HSE06@PBE gives Cd2 S1 Se1 [P-4m2] (biaxially strained by -2.4% in the (001) plane) a theoretical bandgap energy of 1.59 eV. PBE predicts that wurtzite ZnS [P63mc] (at 2.5 GPa) has a theoretical minimum vertical band gap of 2.229 eV. Measurements on ZnS (2H, P63mc) at ambient pressure find a band gap of 3.91 eV (2 K, gap at Gamma). PET-OMat-S (machine-learned potential) predicts that BaAg2As2 [I4/mmm] has a volume of 24.1 Å^3/atom. Measurements on it find a volume of 23.02 Å³/atom (295 K, diffraction). PW91 gives Al1 Ta1 [P4/mmm] a near-Fermi-level density of states (DOS, window half-width ≈ 0.2 eV) of 0.348 states/eV per atom and an average electron speed at the Fermi level of 5.439 10⁵ m/s. PBE+D3(BJ) predicts that sellaite (MgF2) (uniaxially strained by -1% along [001]) has a volume of 11.0 Å^3/atom. When unstrained MgF2 (P42/mnm) is measured, the volume is 10.87 Å³/atom (diffraction). PBEsol predicts that Ag3 Sb1 [P-3m1] (remark: doubtful) has an average electron speed at the Fermi level of 11.23 10⁵ m/s. r2SCAN predicts that Cu1 Ta2 W1 [P4/mmm] has a lowest q = 0 optical phonon frequency ν_opt (minus sign if imaginary) of 98.40 cm^-1, a phonon resistivity ρ_ph perpendicular to c at room temperature of 35.74 μΩ·cm, a c-axis ρ_e-ph at room temperature of 27.73 μΩ·cm, an electron-phonon interaction constant lambda of 0.723 and an electronic MFP λ_e (T = 300 K) of 3.700 nm. PBEsol predicts that Pd1 Te2 [P-3m1] has an a of 4.041 Å, a lattice constant c of 5.065 Å, a calculated density of 8.384 g/cm^3, a mean nearest-neighbor separation of 2.697 Å, a minimum first-shell coordination distance d_min of Te of 2.697 Å and a longest Te bond length in the first coordination shell of 2.697 Å. Experimentally, it has a = 4.037, c = 5.13 Å (X-ray diffraction) and a density of 8.29 g/cm³ (CdI2 type, polycrystal). PBEsol gives C2 Si1 Zr1 [R3m] (uniaxially strained by +2.25% along [0001]) a volume of 13.3 Å^3/atom. GW (G0W0@PBE) gives rock-salt SrSe [Fm-3m] a theoretical bandgap energy of 3.48 eV. In experiments on it, the band gap is 3.81 eV (NaCl type, single crystal, 2 K, indirect, X conduction band to Gamma valence band). SCAN gives N2 Na1 Ta1 [R-3m] a m_e* of 0.61 m_e. PBEsol gives body-centered cubic Rb a near-Fermi-level density of states (DOS, window half-width ≈ 0.2 eV) of 0.892 states/eV per atom, an average electron speed at the Fermi level of 7.289 10⁵ m/s, an elastic constant C11 of 3.19 GPa, an elastic constant C12 of 2.87 GPa, an elastic constant C44 of 2.24 GPa and an orientationally averaged unscreened plasma frequency of 3.814 eV. In the lab, it shows a C11 of 3 GPa (bcc, 298 K), a C12 of 2.5 GPa (cubic, single crystal, 170 K), a C44 of 1.71 GPa (cubic, single crystal, 170 K) and a plasma energy of 3.65 eV (from optical plasma edge, core polarisation neglected). PBEsol gives Mg3Sb2 [P-3m1] (at 2 GPa) a bulk modulus B of 54 GPa. In the lab, Mg3Sb2 (trigonal CaAl2Si2-type, P-3m1) at ambient pressure shows a bulk modulus of 38 GPa (300 K, equation of state fit to powder XRD). PBEsol gives Ti2InC MAX phase (pressurized to 5 GPa) a ΔV/V of -3.268 %. PET-OMAD-S (machine-learned potential) predicts that MgCu2 [Fd-3m] has a volume of 13.9 Å^3/atom. When it is measured, the volume is 14.42 Å³/atom (diffraction). PET-OMat-S (machine-learned potential) predicts that Hf3 N4 Zr1 [Pm-3m] (remark: without LO-TO splitting) has a highest-frequency Γ mode without LO–TO splitting of 497 cm^-1.